First-principles data

double perovskite Sr2CuWO6 was studied in r2SCAN, where its lattice constant a equals 5.391 Å, its lattice constant c equals 8.544 Å, its density equals 6.937 g/cm³, its mean distance to the nearest neighbour equals 2.066 Å and its shortest distance between two atoms equals 1.916 Å. When Sr2CuWO6 (I4/m) is measured, a = 5.429, c = 8.416 Å (300 K, neutron powder diffraction). Zn_Ge in Sr2NiGe in No. 160 (sublattice concentration 1/7) was studied in r2SCAN, where its lattice constant a equals 4.225 Å, its lattice constant c equals 24.53 Å, its mean distance from the doped site to its 3 nearest neighbours equals 2.498 Å and its change in volume per atom equals -0.372 %.